First-principles data

r2SCAN run on SiOF₂ [Ama2] finished: atomic volume = 13.3 Å3/atom
r2SCAN run on Cu₅Si₃ [P3̄m1] finished: atomic volume = 13.5 Å3/atom
r2SCAN run on MnPdGe [P6̄2m] finished: atomic volume = 15.4 Å3/atom; vs experiment: volume 15.17 Å³/atom (diffraction)
r2SCAN+rVV10 run on Ge₅Se₄S [C2/m] finished: atomic volume = 23.3 Å3/atom
r2SCAN run on CuHfO₃ [P2₁] finished: atomic volume = 11.7 Å3/atom
r2SCAN run on Ca₄ScAsS₄ [P4/nmm] finished: atomic volume = 22.5 Å3/atom
HSEsol run on La₆In₂BCl [Fm3̄m] finished: atomic volume = 31.3 Å3/atom
r2SCAN run on calcium metaborate (CaB₂O₄) [P6₃] finished: atomic volume = 8.9 Å3/atom; vs experiment: CaB2O4 (Pccn): volume 10.35 Å³/atom (diffraction)
r2SCAN run on La₂MgSi₂ [P4/mbm], without spin polarization finished: atomic volume = 25.5 Å3/atom
r2SCAN run on Sr₃AlWN₅ [P1] finished: atomic volume = 16.3 Å3/atom
r2SCAN run on CaMg₂Ga₂N₄ [Cm] finished: atomic volume = 12.5 Å3/atom
r2SCAN+rVV10 run on Li₂C₂O₄·10H₂O [C2/m] finished: atomic volume = 8.2 Å3/atom
r2SCAN run on Ta2Cr2C3 [R-3m] finished: atomic volume = 11.2 Å3/atom
r2SCAN+rVV10 run on CdSnSb2 [P-4m2] finished: atomic volume = 34.4 Å3/atom
r2SCAN+U+rVV10 run on NiCr₂ZrO₆ [P1̄] finished: atomic volume = 10.7 Å3/atom
r2SCAN+rVV10 run on GeV3OS4 [P2] finished: atomic volume = 16.2 Å3/atom
r2SCAN run on Sc2InN3 [P-3m1] finished: atomic volume = 11.8 Å3/atom
r2SCAN+rVV10 run on NiZrSe5 [C2/m] finished: atomic volume = 22.4 Å3/atom
r2SCAN+rVV10 run on NiCu4P2 [R-3m] finished: atomic volume = 12.4 Å3/atom
r2SCAN run on hafnium nitride (HfN) [P6₃/mmc], without spin polarization finished: atomic volume = 11.6 Å3/atom; vs experiment: HfN (Fm-3m): volume 11.53 Å³/atom (diffraction)
r2SCANh run on Na₂NiH₆ [Fm3̄m] finished: atomic volume = 9.7 Å3/atom
r2SCAN run on ZrMoO₄ [P2₁/c] finished: atomic volume = 11.4 Å3/atom
r2SCAN run on ZrCoPd2 [Fm-3m] finished: atomic volume = 16.0 Å3/atom
r2SCAN+rVV10 run on Pr2Cd3Sb4 [Cmcm], no spin finished: atomic volume = 26.5 Å3/atom
r2SCAN run on W₂CuSn [P3] finished: atomic volume = 19.0 Å3/atom
r2SCAN+rVV10 run on Ag₃PtSbTe₄ [P3̄m1] finished: atomic volume = 25.3 Å3/atom
r2SCAN+rVV10 run on CuGaP [P3̄m1] finished: atomic volume = 16.7 Å3/atom
r2SCAN run on Ta₃Be₁₆C₁₀ [P4/mmm] finished: atomic volume = 7.7 Å3/atom
r2SCAN+rVV10 run on CaAlC2 [P21/m] finished: atomic volume = 13.3 Å3/atom
r2SCAN run on Nb₂Cr₃C₄ [R3̄m] finished: atomic volume = 10.7 Å3/atom
r2SCAN run on NaMo₄O₆ [P4/mbm], without spin polarization finished: atomic volume = 11.8 Å3/atom
r2SCANh run on LiMnP [R3̄m] finished: atomic volume = 16.8 Å3/atom